{"compound": "ZrTiC2", "space_group": "#123", "method": "PET-OMAD-S (machine-learned potential)", "volume [Å³/atom]": 11}
{"compound": "Hf2Ge", "space_group": "#140", "system": "+2.4% (001) biaxial strain", "method": "r2SCAN", "volume [Å³/atom]": 20}
{"compound": "SbBN2", "space_group": "#115", "system": "cell parameters taken from AlBN2", "method": "SCAN", "computed band gap [eV]": 0.0}
{"compound": "cubic potassium bismuthide", "system": "external pressure of 0.5 GPa", "method": "r2SCAN", "volume [Å³/atom]": 38, "lab value": "K3Bi (P63/mmc) at ambient pressure: volume 45.17 Å³/atom (diffraction)"}
{"compound": "zinc-blende CdTe", "space_group": "F-43m", "system": "+1% biaxial strain in the (001) plane", "method": "PBEsol", "longitudinal speed of sound in a polycrystal [km/s]": 3.191, "transverse speed of sound in a polycrystal [km/s]": 1.560, "elastic Debye temperature [K]": 160.4, "lab value": "unstrained CdTe (F-43m): longitudinal speed of sound 3.08 km/s; unstrained CdTe (sphalerite, F-43m): Debye temperature 158 K (best fit to thermal property data); unstrained CdTe (zincblende, F-43m): transverse speed of sound 1.7 km/s (300 K)"}
{"compound": "barium-I", "system": "external pressure of 3 GPa", "method": "LDA", "volume [Å³/atom]": 42, "lab value": "Ba (Im-3m) at ambient pressure: volume 63.44 Å³/atom (300 K, diffraction)"}
{"compound": "AlB2P2As", "space_group": "#119", "method": "PBE", "remark": "doubtful", "electron effective mass [m_e]": 0.37}
{"compound": "TaAl", "space_group": "Pm-3m", "method": "r2SCAN", "density of states within about 0.2 eV of the Fermi level [states/eV per atom]": 0.930, "Drude plasma energy (mean over directions) [eV]": 6.386, "resistivity times mean free path, ρλ (mean over directions) [10⁻¹⁶ Ω m²]": 6.996}